Calculated properties

[HSE] K2SnCl2F4 [I4/mmm, No. 139]: computed minimum direct band gap = 6.22 eV
[HSE] BiTeF [P3m1, No. 156]: computed minimum direct band gap = 1.62 eV
[HSE] Ca2C3 [C2/m]: computed minimum direct band gap = 2.00 eV
[HSE] MoTeO5 [P2_1, No. 4]: computed minimum direct band gap = 3.38 eV
[HSE] TeSeO4 [P4_2/m, No. 84]: computed minimum direct band gap = 4.91 eV
[HSE] tellurite (TeO2): computed minimum direct band gap = 3.33 eV, computed band gap including spin-orbit coupling = 3.25 eV [measured: optical gap 3.7 eV (optical absorption)]
[HSE] Be4P2Te [P3m1, No. 156]: computed minimum direct band gap = 2.06 eV, mass density = 3.43 g/cm^3
[HSE] 3R-ZrCl2: computed minimum direct band gap = 2.05 eV